formula	symmetry	system	theory	remark	highest Γ-point phonon frequency [cm^-1]	lab value
Cs4SiCN4	C2/m	-	r2SCAN	without LO-TO splitting	1951	-
ordered In$_{0.5}$Al$_{0.5}$N	No. 166	+2.4% biaxial strain in the (0001) plane	PBEsol	without LO-TO splitting	577	-
Al$_3$PAs$_2$	No. 156	-	PET-OMAD-S (machine-learned potential)	without LO-TO splitting	423	-
Na$_3$Br$_2$Cl	No. 63	-	r2SCAN	without LO-TO splitting	230	-
NiAu	P4/nmm	at 2 GPa	EAM (force field)	doubtful: it relaxed to a cell whose proportions differ from the given one's by over 8%; without LO-TO splitting	228	-
Cs2SrCdCl6	Fm-3m	-	PBEsol	without LO-TO splitting	282	-
AlNiP	P-6m2	on the lattice of MgNiP	PBEsol	without LO-TO splitting	396	-
FeSi-type MnSi	-	-	HSE06	doubtful; without LO-TO splitting	417	highest zone-centre phonon = 452 cm⁻¹ (single crystal, 17 K, Raman scattering)
AlPSiS	No. 156	-	HSE06+D3	without LO-TO splitting	540	-
AlSiTe$_3$	No. 162	-	optPBE-vdW	without LO-TO splitting	481	-
La6InSn3	Pmm2	-	PET-MAD-S 1.6 (machine-learned potential)	without LO-TO splitting	150	-
MoSiGe	P3212	at 3 GPa	HSE06	without LO-TO splitting	377	-
MgCd2S2Se	Imm2	at 2 GPa	PET-MAD-S 1.6+D3(BJ) (machine-learned potential)	without LO-TO splitting	367	-
ScGe$_2$TaO$_6$	No. 38	-	PBEsol	without LO-TO splitting	751	-
Cr3B4	Immm	-	HSE06	without LO-TO splitting	942	-
AlP	P42/mnm	-3% biaxial strain in the (100) plane	PBEsol	without LO-TO splitting	474	-